Computed values

WC [F-43m] | RPBE | volume: 13.2 Å³ per atom [measured: WC (P-6m2): volume = 10.32 Å³/atom (diffraction)]
rhombohedral KO3I | DFT (PBEsol) | volume: 17.0 Å³ per atom [measured: KO3I (P1): volume = 17.76 Å³/atom (diffraction)]
AlBNSb [Pmm2, orthorhombic], at 3 GPa | PBE+D3(BJ) | volume: 14.8 Å³ per atom
FeSi-type CoSi, +1% biaxial strain in the (001) plane | DFT (PBE) | volume: 11.0 Å³ per atom
InBC [P-6m2, hexagonal] | PET-OMat-S (machine-learned potential) | volume: 12.4 Å³ per atom
CdZnSe2 [R3m] | DFT (PBE) | volume: 26.5 Å³ per atom
WTaSeTe3 [P3m1] | PBE+D3(BJ) | volume: 23.8 Å³ per atom
Sn4Na9 [Cmcm, orthorhombic], +2% biaxial strain in the (001) plane | PET-MAD-S 1.6 (machine-learned potential) | volume: 28.8 Å³ per atom [measured: unstrained Sn4Na9 (Cmcm): volume = 28.99 Å³/atom (diffraction)]
ZnHgCdTe3 [P3m1, trigonal], -2.4% biaxial strain in the (0001) plane | PET-MAD-S 1.6 (machine-learned potential) | volume: 32.0 Å³ per atom
Sn3Ag5Au4 [P3m1, trigonal] | PET-OMat-S (machine-learned potential) | volume: 19.8 Å³ per atom
BaCrSb2 [I4/mmm], +1.6% uniaxial strain along [001] | PET-OMat-S (machine-learned potential) | volume: 31.4 Å³ per atom
IrPtGe2 [Pmn21], at 3 GPa | DFT (r2SCAN) | volume: 15.7 Å³ per atom
ordered NiGe0.5Si0.5 [Pmc21, orthorhombic], +2.4% biaxial strain in the (001) plane | MACE-MPA-0 (machine-learned potential) | volume: 13.2 Å³ per atom
MnP-type NiGe | DFT (PBEsol) | volume: 13.1 Å³ per atom [measured: volume = 13.40 Å³/atom (diffraction)]
calcite-type ZnCO3 | PET-OMat-S (machine-learned potential) | volume: 9.8 Å³ per atom [measured: volume = 9.39 Å³/atom (diffraction)]
ZrIn2PbO6 [R32, rhombohedral] | DFT (r2SCAN) | volume: 13.6 Å³ per atom